| Crystal | Symmetry | Method | Mean atomic volume [Å³ per atom] | experiment |
|---|---|---|---|---|
| AlCuTeS | Cc | r²SCANh | 22.5 | - |
| alpha-V2Mg2O7 | P21/c | r²SCAN+U | 11.7 | volume 11.74 Å³/atom (diffraction) |
| HgAg2I4 | P-42m | r²SCAN+rVV10 | 36.6 | volume 36.41 Å³/atom (diffraction) |
| GaMgON | Pca21 | HSE06 | 11.7 | - |
| SmTi4N6 | C2/m | r2SCAN | 11.5 | - |
| TlSb3S5 | P21/c | r²SCAN+rVV10 | 25.8 | volume 25.59 Å³/atom (diffraction) |
| Hf3CeO8 | P-1 | r2SCAN | 12.2 | - |
| ZnCu2SiTeSe3 | Cm | r²SCAN+rVV10 | 22.1 | - |
| zircon-type CrYO4 | - | r2SCAN | 13.2 | volume 13.17 Å³/atom (diffraction) |
| Y5Se7 | C2/m | r²SCAN+rVV10 | 25.7 | - |
| ilmenite-type ZnTiO3 | R-3 | r²SCANh | 10.2 | - |
| LiTiO(AsO4) | Pnma | HSE06 | 11.6 | - |
| InMg2PN4 | Pc | HSE06+D3 | 11.6 | - |
| AlLiCs2Cl6 | P-3m1 | r²SCAN+rVV10 | 26.1 | - |
| ReNa2Br6 | P21/c | r²SCAN+rVV10 | 27.2 | - |
| GaHf3N | Cmcm | r²SCAN+rVV10 | 16.2 | - |
| 1T-TiSe2 | P-3m1 | r²SCAN+D4 | 22.3 | volume 21.80 Å³/atom (diffraction) |
| Pb2SnO4 | P42/mbc | r²SCAN+rVV10 | 17.2 | - |
| AsCl2F | Pnma | r2SCAN | 26.3 | - |
| Sn3Pd7Mn2 | I4/mmm | r2SCAN | 16.2 | - |
| CuHg2Te3 | Imm2 | r²SCAN+rVV10 | 30.7 | - |
| LaZn2 | Imma | r2SCAN | 22.1 | volume 23.00 Å³/atom (diffraction) |
| orthorhombic SnCd2O4 | - | HSE06 | 12.7 | volume 12.51 Å³/atom (diffraction) |
| Na2H4Te2O7 | P-1 | r²SCAN+rVV10 | 12.4 | - |
| AlAu2Pd2 | I4/mmm | r2SCAN | 15.6 | - |
| RuPr3Ge2 | Pnma | r²SCAN+rVV10 | 25.4 | - |
| Zn3Sr4Ge | Pmm2 | r2SCAN | 30.9 | - |
| Ti5MgO11 | Cmc21 | r2SCAN | 11.8 | - |
| Sc4BS3 | R-3m | r2SCAN | 17.2 | - |
| defect chalcopyrite CdIn2Te4 | I-4 | HSE06+D3 | 33.5 | volume 34.10 Å³/atom (diffraction) |
| In4NiCa | Cmcm | r2SCAN | 22.4 | volume 22.13 Å³/atom (diffraction) |
| ZnSe | P63mc | r2SCAN | 22.7 | ZnSe (F-43m): volume 22.76 Å³/atom (diffraction) |